DFT results

Formula  Symmetry  System  Theory  Result  lab value
InGa3O6  R3  Si substituting for Ga (site 2 of 3), 1 in 12  DFT (LDA)  a-axis length 5.100 Å; c-axis length 13.51 Å; average bond length at the dopant site (6 nearest neighbors) 1.838 Å; volumetric strain based on volume per atom 0.036 %  -
InAuSb2  R3m  Mg substituting for In, 1 in 7  DFT-PBE  a-axis length 4.585 Å; c-axis length 21.69 Å; average bond length at the dopant site (4 nearest neighbors) 2.834 Å; volumetric strain based on volume per atom -0.509 %  -
GaAlNP  P3m1  O substituting for N (next to 4 Ga), under +0.8% of biaxial strain in the (0001) plane, 25% O  DFT-PBE  a-axis length 3.548 Å; c-axis length 11.67 Å; average bond length at the dopant site (4 nearest neighbors) 2.101 Å; volumetric strain based on volume per atom 0.122 %  -
Li3N  P6/mmm  Mg substituting for Li (2-fold site), under +1% of biaxial strain in the (0001) plane, 1 in 24  DFT-PBEsol  a-axis length 3.645 Å; c-axis length 3.890 Å; average bond length at the dopant site (2 nearest neighbors) 1.979 Å; volumetric strain based on volume per atom 1.153 %  -
orthorhombic MoW4  Fmmm, #69  -  DFT-PBE  a-axis length 3.180 Å; b-axis length 4.494 Å; c-axis length 22.52 Å; ρ 17.16 g cm⁻³; nearest-neighbor distance averaged over all atoms 2.752 Å; shortest interatomic distance 2.751 Å  -
orthorhombic Ti3TaSi4  Pmmm, #47  -  DFT-PBEsol  a-axis length 3.566 Å; b-axis length 4.302 Å; c-axis length 7.547 Å  -
trigonal Al4Ir2Ru2Mo  P3m1, #156  -  DFT-r2SCAN  a-axis length 4.085 Å; c-axis length 10.49 Å  -
GeSiP2  -  nanosheet  DFT-PBE  a-axis length 3.596 Å; b-axis length 21.02 Å; thickness between the outermost atoms 4.857 Å  -
3R graphite (C)  -  substitutional N atom (N_{C}), 1-in-32 doping, with -0.75% equibiaxial strain parallel to (0001)  rev-vdW-DF2  a-axis length 2.447 Å; c-axis length 9.882 Å; average bond length at the dopant site (3 nearest neighbors) 1.403 Å; volumetric strain based on volume per atom -0.215 %  -
rhombohedral GeSi5N8  R-3m, #166  C at the N position (C_{N}) (next to 4 Si), substituted fraction x = 1/16  DFT-r2SCAN  a-axis length 5.523 Å; c-axis length 13.72 Å; average bond length at the dopant site (4 nearest neighbors) 1.931 Å; volumetric strain based on volume per atom 1.164 %  -
tetragonal CuSr2O2Br2  I4/mmm, #139  -  DFT-PBE  a-axis length 3.996 Å; c-axis length 19.18 Å; ρ 4.670 g cm⁻³; nearest-neighbor distance averaged over all atoms 2.510 Å; shortest interatomic distance 1.998 Å  a = 3.991, c = 17.136 Å (diffraction)
tetragonal NbAs  I4_1md, #109  Zr at the Nb position (Zr_{Nb}), Zr doping level: 10%  DFT-PBE  a-axis length 3.488 Å; c-axis length 11.82 Å; average bond length at the dopant site (6 nearest neighbors) 2.687 Å; volumetric strain based on volume per atom 1.439 %  -
rhombohedral Ga3P3H2  R3m, #160  As at the P position (As_{P}) (site 3 of 3), substituted fraction x = 1/12  PBE+D3(BJ)  a-axis length 3.876 Å; c-axis length 32.13 Å; d_avg (doped site to nearest atom) 1.521 Å; volumetric strain based on volume per atom 0.969 %  -
monoclinic SnSrS2  P2_1/c, #14  -  DFT-r2SCAN  a-axis length 5.977 Å; b-axis length 11.89 Å; c-axis length 6.026 Å; ρ 4.209 g cm⁻³; nearest-neighbor distance averaged over all atoms 2.700 Å; β angle of the conventional unit cell 94.86 deg  -
monoclinic NbHfO4  P2_1/c, #14  -  DFT-PBE  a-axis length 5.772 Å; b-axis length 4.854 Å; c-axis length 5.828 Å; ρ 7.471 g cm⁻³; nearest-neighbor distance averaged over all atoms 2.059 Å; β angle of the conventional unit cell 114.1 deg  -
NbWMo2S8  Pmm2  -  rev-vdW-DF2  a-axis length 3.211 Å; b-axis length 12.17 Å; c-axis length 5.566 Å  -